Computed values

| Compound | Space group | Case | Theory | Result | experiment |
|---|---|---|---|---|---|
| HfTaC2 | R-3m | neutral C vacancy (next to 6 Hf), 32-atom cell | DFT (PBEsol) | density of states within about 0.4 eV of the Fermi energy 0.272 states/eV per atom | - |
| beta-Co | - | - | DFT (PBEsol) | density of states within about 0.4 eV of the Fermi energy 1.144 states/eV per atom; near-E_F spin polarization -61.17 %; largest on-site spin moment 1.618 μB | Co (cubic close-packed (fcc), nanocrystalline, Fm-3m): ordered moment = 1.8 μB (film, 21.6 nm, for Co, 300 K, SQUID magnetometry) |